{"compound": "Y2VBiO8", "space_group": "I-4m2", "method": "PET-OMAD-S (machine-learned potential)", "remark": "without LO-TO splitting", "highest Γ-point phonon frequency [cm⁻¹]": 853}
{"compound": "MnFe2ZnN", "space_group": "P4/mmm", "system": "(110) plane strained biaxially by +2%, remaining dimensions unchanged", "method": "DFT-r2SCAN", "remark": "without LO-TO splitting", "highest Γ-point phonon frequency [cm⁻¹]": 690}
{"compound": "ScOCl", "space_group": "Pmmn", "method": "r2SCAN+D3(BJ)", "remark": "without LO-TO splitting", "highest Γ-point phonon frequency [cm⁻¹]": 594}
{"compound": "ordered MoS0.25Te1.75", "space_group": "P3m1", "system": "-2% uniaxial strain parallel to [0001]", "method": "rVV10", "remark": "without LO-TO splitting", "highest Γ-point phonon frequency [cm⁻¹]": 345}
{"compound": "BaMgPd2Zn2", "space_group": "P-3m1", "system": "+1% isotropic strain within the (11-20) plane", "method": "DFT-r2SCAN", "remark": "without LO-TO splitting", "highest Γ-point phonon frequency [cm⁻¹]": 242}
{"compound": "LiGaO2", "space_group": "I-42d", "method": "DFT-PBEsol", "remark": "without LO-TO splitting", "highest Γ-point phonon frequency [cm⁻¹]": 683}
{"compound": "ordered HgS0.25Te0.75", "space_group": "R3m", "method": "Stillinger-Weber (force field)", "remark": "without LO-TO splitting", "highest Γ-point phonon frequency [cm⁻¹]": 315}
{"compound": "rock-salt ScP", "space_group": "Fm-3m", "method": "HISS", "remark": "without LO-TO splitting", "highest Γ-point phonon frequency [cm⁻¹]": 304}
{"compound": "TiWZn4", "space_group": "P4/mmm", "method": "DFT-PBEsol", "remark": "without LO-TO splitting", "highest Γ-point phonon frequency [cm⁻¹]": 242}
{"compound": "LiYCl4", "space_group": "C2/m", "system": "-1% uniaxial strain parallel to [010]", "method": "r2SCAN+D3(BJ)", "remark": "without LO-TO splitting", "highest Γ-point phonon frequency [cm⁻¹]": 314}
{"compound": "ZrTi2Se6", "space_group": "P-3m1", "method": "rVV10", "remark": "without LO-TO splitting", "highest Γ-point phonon frequency [cm⁻¹]": 273}
{"compound": "Be3HgS3Se", "space_group": "P3m1", "method": "DFT-r2SCAN", "remark": "without LO-TO splitting", "highest Γ-point phonon frequency [cm⁻¹]": 638}
{"compound": "In2O3", "space_group": "P63/mmc", "system": "at 6 GPa", "measured": "In2O3 (Ia-3): highest zone-centre phonon = 636 cm⁻¹ (at 10 K, by Raman spectroscopy, on a single crystal)", "method": "DFT-HSE06", "remark": "without LO-TO splitting", "highest Γ-point phonon frequency [cm⁻¹]": 650}
{"compound": "hexagonal CrSi2", "system": "-3% isotropic strain within the (0001) plane", "measured": "CrSi2 (P6222): highest zone-centre phonon = 456 cm⁻¹ (the highest Raman-active mode, at 295 K, by Raman spectroscopy, on a single crystal)", "method": "DFT (LDA)", "remark": "without LO-TO splitting", "highest Γ-point phonon frequency [cm⁻¹]": 517}
{"compound": "Cu3Ga", "space_group": "Pm-3m", "method": "PET-MAD-S 1.6 (machine-learned potential)", "remark": "without LO-TO splitting", "highest Γ-point phonon frequency [cm⁻¹]": 226}
{"compound": "delafossite YCuO2", "space_group": "R-3m", "system": "-2% isotropic strain within the (11-20) plane", "method": "DFT-r2SCAN", "remark": "without LO-TO splitting", "highest Γ-point phonon frequency [cm⁻¹]": 711}